Calculated properties

TiRuTe (F-43m, no. 216)
functional: r2SCAN
lowest optical phonon at the zone centre (negative if imaginary): 207.1 cm⁻¹
mean electronic relative permittivity: 17.19
mean lattice thermal conductivity at 300 K: 19.44 W/(m K)
mean lattice thermal conductivity at 300 K with a single isotope of each element: 20.74 W/(m K)
long-wavelength refractive index (mean over directions): 4.146
birefringence (extraordinary less ordinary index): 0.000

Zr2Sn2PtS10 (P-3m1, no. 164), at 0.5 gigapascals
functional: PET-OMat-S+D3(BJ) (machine-learned potential)
lowest optical phonon at the zone centre (negative if imaginary): 18.63 cm⁻¹

Ru2Al3 (I4/mmm), -1% uniaxial strain along [100]
functional: PBEsol
lowest optical phonon at the zone centre (negative if imaginary): 145.5 cm⁻¹

GeAs2Te4 (R-3m, no. 166), -3.6% uniaxial deformation along [1-100], cell otherwise fixed
functional: r2SCAN+rVV10
lowest optical phonon at the zone centre (negative if imaginary): -63.82 cm⁻¹

Sr3Bi2S4Te2 (R-3m, no. 166)
functional: HSE06+D3(BJ)
lowest optical phonon at the zone centre (negative if imaginary): 26.24 cm⁻¹

WPd4 (I4/mmm)
functional: r2SCAN
lowest optical phonon at the zone centre (negative if imaginary): 76.27 cm⁻¹

CoPtMn (Imm2, no. 44)
functional: PBEsol
remark: doubtful
lowest optical phonon at the zone centre (negative if imaginary): 153.4 cm⁻¹

SiGe (P63mc), -0.5% biaxial strain in the (10-10) plane
functional: PET-MAD-S 1.6 (machine-learned potential)
lowest optical phonon at the zone centre (negative if imaginary): 64.63 cm⁻¹

Nb2C (P-3m1, no. 164)
functional: HSE06
lowest optical phonon at the zone centre (negative if imaginary): 165.4 cm⁻¹

Ni2AuIn (P4/mmm)
functional: r2SCAN
lowest optical phonon at the zone centre (negative if imaginary): 99.36 cm⁻¹

InMnVCl6 (P312, no. 149)
functional: r2SCAN
lowest optical phonon at the zone centre (negative if imaginary): -188.3 cm⁻¹

MgAl2O4 spinel, [111] axis strained uniaxially by +2.4%
functional: r2SCAN+D3(BJ)
lowest optical phonon at the zone centre (negative if imaginary): 256.5 cm⁻¹
mean electronic relative permittivity: 2.909
long-wavelength refractive index (mean over directions): 1.705
birefringence (extraordinary less ordinary index): 0.013
observed: unstrained MgAl2O4 (Fd-3m): electronic permittivity = 2.77 (300 K, infrared reflectance); unstrained MgAl2O4 (spinel, Fd-3m): refractive index = 1.719 (at 589 nm, artificial)